Simulation summary

Janus SnSSe, +1.5% biaxial strain in the (0001) plane / HSE06@PBE / theoretical VBM–CBM gap: 1.31 eV [experiment: SnSSe (alloy, P-3m1): band gap = 1.59 eV (nanostructure, diffuse reflectance)]
cubic strontium titanate (Pm-3m) / GW (G0W0 from PBE) / theoretical VBM–CBM gap: 3.19 eV [experiment: band gap = 3.2 eV (298 K)]
wurtzite gallium arsenide / HSE06 / theoretical VBM–CBM gap: 1.32 eV [experiment: GaAs (zincblende, F-43m): band gap = 1.42 eV (298 K)]
willemite-II silicon nitride / PBE0@PBE / theoretical VBM–CBM gap: 6.20 eV [experiment: Si3N4 (amorphous): band gap = 5.0 eV (stoichiometric)]
monoclinic Sr4BiNbO8 (C2/m) / HSE06@PBE / theoretical VBM–CBM gap: 1.63 eV
trigonal ScAlN2 (P3m1), on the lattice of AlGaN2 / GW (G0W0 from PBEsol) / theoretical VBM–CBM gap: 4.36 eV
orthorhombic SrCa2MgSn2 (Pmn21) / PBE0 (remark: doubtful: the step to a band edge, which was taken from another method's bands, may not hold here) / theoretical VBM–CBM gap: 0.76 eV
KLiBi2O6 (R3) / LAK / theoretical VBM–CBM gap: 0.47 eV